Simulation summary

## Cs2Mn3S4 [No. 72]
r2SCAN meta-GGA results
bulk modulus B0: 29 GPa

## Hf3GeO8 [No. 121]
r²SCANh results
calculated band gap: 6.1 eV

## MnOs [No. 221]
r2SCAN meta-GGA results
density: 15.13 g/cm^3
formation energy ΔEcp relative to the most competing phases: 56 meV per atom
atomisation energy per atom: 5.73 eV per atom
total DOS at the Fermi energy: 0.43 per eV per atom

## PrCo4As12 [No. 204]
r2SCAN meta-GGA results
remark: 4f moments left out
maximum local moment m_max: 0.64 μB
saturation magnetic polarisation Js: 0.118 T
magnitude of the spin polarisation of the Fermi-level density of states: 71 %
E(lowest non-FM order) − E(FM): 28 meV per magnetic atom

## Ruddlesden–Popper Sr4V3O10
r2SCAN meta-GGA results
rigidity modulus: 97 GPa
elastic modulus (E): 244 GPa

## YFe8Ga4 [No. 139]
r2SCAN meta-GGA results
mean atomic volume: 14 A^3/atom

## Sc2V3O8 [No. 12]
HSE06 hybrid DFT results
calculated band gap: 1.9 eV

## Fe2Ir3 [No. 139]
r2SCAN meta-GGA results
spin-spiral stabilization energy relative to the most stable collinear configuration: 0.0 meV per magnetic atom
spin-spiral twist rate q: 0 ° per nm
canting angle from collinear alignment of the spin spiral's closest spins that rotate relative to each other: 0.00 °
fractional lowering of the spin-twist energy by competing exchange: 25 %

## NbZn6 [No. 225]
r2SCAN meta-GGA results
net magnetization: 0.2 Bohr magnetons per atom

## PaCl5 [No. 15], (110)-oriented surface
r²SCAN+rVV10 results
surface formation energy: 0.1 J m⁻²

## gamma-Ti3O5
DFT (HSE06) results
bandgap of the HSE06 calculation used as input to G0W0: 0.82 eV

## RbMgCl3 [No. 194]
r²SCAN+U results
density: 2.69 g/cm^3
formation energy ΔEcp relative to the most competing phases: -7 meV per atom
experiment: RbMgCl3 (6H, P63/mmc): density 2.77 g/cm³ (single crystal)

## Na3VO4 [No. 31], spin-restricted
r²SCAN+U+rVV10 results
mean atomic volume: 14 A^3/atom

## Na4MgSi2Se6 [C2]
diffusion Monte Carlo on cohesion (with LDA's fixed nodes, against r²SCAN) results
cohesive energy correction ΔE_coh from diffusion quantum Monte Carlo: 0.04 eV per atom

## HoMoB4 [No. 55]
r2SCAN meta-GGA results
remark: 4f moments left out
net magnetization: 0.0 Bohr magnetons per atom

## β-MnO2
DFT (PBEsol) results
bulk modulus B0: 243 GPa
experiment: bulk modulus 260 GPa (pyrolusite, isothermal)

## scheelite CaWO4, (101)-oriented surface
r2SCAN meta-GGA results
surface formation energy: 0.7 J m⁻²

## CaAg [Cmcm], compare: elements
RPBE results
V0 (RPBE): 28.77 A^3/atom
RPBE enthalpy of formation ΔHf at 0 K: -0.336 eV per atom
experiment: volume 27.22 Å³/atom (diffraction), formation enthalpy -56 kJ/mol (alpha-TlI type, solution calorimetry)

## Y3GaTe2 [C2/m]
r2SCAN meta-GGA results
density: 5.72 g/cm^3
formation energy ΔEcp relative to the most competing phases: 13 meV per atom
atomisation energy per atom: 4.62 eV per atom
total DOS at the Fermi energy: 0.22 per eV per atom

## beta-K2SO4-type Cs2SeO4
r2SCAN meta-GGA results
net magnetization: 0.0 Bohr magnetons per atom

## Ba2(O2)F2 [No. 12]
r²SCAN+rVV10 results
calculated band gap: 3.8 eV

## CsCl-type FeRh
r²SCAN+DMFT at 600 K with a fixed double counting, paramagnetic results
gap in the paramagnetic DMFT spectral function: 0.0 eV
maximum DMFT instantaneous local moment √⟨m_z²⟩: 2.96 μB
maximum persistent local moment μ_loc (one Cartesian component, paramagnetic DMFT): 2.79 μB

## Mn2Co3Si [P-3m1]
r²SCAN, harmonic results
lowest zone-center optical phonon frequency from r2SCAN (imaginary modes shown as negative): 217 cm^-1
r2SCAN maximum zone-center phonon frequency without the nonanalytic correction: 317 cm^-1
lowest phonon frequency at cell-doubling wave vectors from r2SCAN (negative values denote imaginary modes): 113 cm^-1
r2SCAN most negative phonon frequency (0 if no imaginary modes): 0 cm^-1
upper limit of the r2SCAN phonon spectrum: 362 cm^-1
average phonon frequency (r2SCAN): 254 cm^-1

## SiAs4Se8 [No. 81], light: 638, lifetime: 1, gap: HSE06, bands: semilocal
AMSET (on r²SCAN's bands) results
μe in the photovoltaic cell: 130.1 cm²/Vs
μp in the cell: 25.4 cm²/Vs

## NiAlTeO6 [No. 1]
r²SCAN+U results
mean atomic volume: 11 A^3/atom

## GeV3O9 [Cc]
r²SCAN+U results
bulk modulus B0: 39 GPa

## Co3C [Pnma]
r2SCAN meta-GGA results
mean atomic volume: 9 A^3/atom

## Ti5S8 [No. 12]
r2SCAN meta-GGA results
remark: the magnetic order is undecided
maximum local moment m_max: 0.20 μB
saturation magnetic polarisation Js: 0.00 T
magnitude of the spin polarisation of the Fermi-level density of states: 0.00 %
E(lowest non-FM order) − E(FM): -2 meV per magnetic atom

## cubic ZnS
r2SCAN meta-GGA results
rigidity modulus: 36 GPa
elastic modulus (E): 93 GPa
experiment: shear modulus 32.3 GPa (sphalerite, isotropic polycrystal average), Young's modulus 75 GPa (zincblende)

## Ba2ScO4 [No. 139]
r2SCAN meta-GGA results
E_form: -3.0 eV per atom

## Co3Ga2 [No. 123]
r2SCAN meta-GGA results
remark: the magnetic order is undecided
net magnetization: 0.5 Bohr magnetons per atom

## KAuF4 [No. 140]
r2SCAN meta-GGA results
E_form: -2.0 eV per atom